Simulation summary

PBE gives a sheet of HfPtS2Te2 (+0.75% uniaxial strain along a shortest lattice vector) a unit-cell parameter a of 3.752 Å, a lattice parameter b of 6.262 Å, a mean nearest-neighbor separation of 2.571 Å, a thickness d from the bottommost to the topmost atom of 3.771 Å, a d_min(Hf–first shell) of 2.542 Å and a d_max from Hf to its first coordination shell of 2.542 Å.

HSE06@PBE gives CsYHgSe3 (Cmcm) a calculated lowest direct band-gap energy E_dir of 2.297 eV. Measurements on it find a band gap of 2.54 eV (single crystal, (001) face, single-crystal optical absorption).